Calculated properties

Compound; Space group; System; Method; Remark; Result; expt.
ordered Ge₀.₂₅Si₀.₇₅O₂; C2, #5; -2.25% isotropic strain within the (001) plane; rigid-ion Morse (force field); -; "strain energy per atom 2.153 meV per atom; average in-plane stress (tensile positive) -1.170 GPa"; -
chromous chloride; Pnn2, #34; -; DFT-PBEsol; -; total magnetic moment per atom 0.00 μB per atom; -
TiNi2In; Fm-3m; +1.5% biaxial strain in the (001) plane; DFT-r2SCAN; -; "D_calc 8.225 g/cm^3; mean distance to the closest neighbouring atom 2.639 angstrom; shortest bond length from In to its first coordination sphere 2.639 angstrom; largest In–ligand distance in the first coordination shell 2.639 angstrom; (001) out-of-plane strain -1.930 %"; -
ordered Ga₀.₅Al₀.₅Sb₀.₇₅P₀.₂₅; P3m1, #156; ε_biax = +3% in the (0001) plane, all other strains zero; DFT-PBE; doubtful: it includes the strain energy of another functional's geometry; strain energy per atom -0.209 meV per atom; -
ordered Cd₀.₅Zn₀.₅WO₄; P2, #3; -; mBJ; -; electron effective mass m* 2.89 m_0; -
ordered LiCl₀.₅Br₀.₅; R3̄m, #166; +0.75% [11̄00]/[0001] shear strain; PBE+D3; -; theoretical minimum direct band gap 5.004 eV; -
arsenic(III) iodide; R3̄, #148; -; rev-vdW-DF2; without LO-TO splitting; top zone-centre optical mode 195 cm^-1; highest zone-centre phonon 216 cm⁻¹ (solid-state vibrational spectra)
ordered W₀.₅Mo₀.₅O₃; P4mm, #99; at 3 GPa; MACE-MPA-0 (machine-learned potential); -; lowest Γ-point phonon frequency excluding acoustic modes (imaginary reported as negative) -93.20 cm^-1; -
TaTiN2; P4/mmm; +0.8% biaxial strain in the (001) plane; DFT (LDA); -; "N(E) within ~0.2 eV of EF 0.418 states/eV per atom; average band velocity magnitude at EF 8.778 10⁵ m/s; strain energy per atom 3.241 meV per atom; average in-plane stress (tensile positive) 6.668 GPa"; -
Li₂NaCrF₆; Fm3̄m, #225; -; DFT-PBE; -; highest spin magnetic moment among all atomic sites 2.795 μB; -
TiMn₃O₆; R3, #146; -; vdW-DF-cx; doubtful: it includes the strain energy of another functional's geometry; formation enthalpy -2.20 eV per atom; -
WS2; -; sheet, +2% biaxial strain in its plane; DFT-PBEsol; -; electron affinity 4.00 eV; -
cubic tungstic oxide; -; -; DFT-PBE; -; total-energy difference E − E_Pbca 30.21 meV per atom; -
ordered CdS₀.₂₅Se₀.₇₅; Cm, #8; -; DFT-PBE; doubtful: it includes the strain energy of another functional's geometry; formation enthalpy -0.62 eV per atom; -
HfP2S6; Fdd2; -; revPBE; -; formation enthalpy -0.75 eV per atom; -
lead monoxide; -; sheet; DFT-r2SCAN; -; electron affinity 1.85 eV; -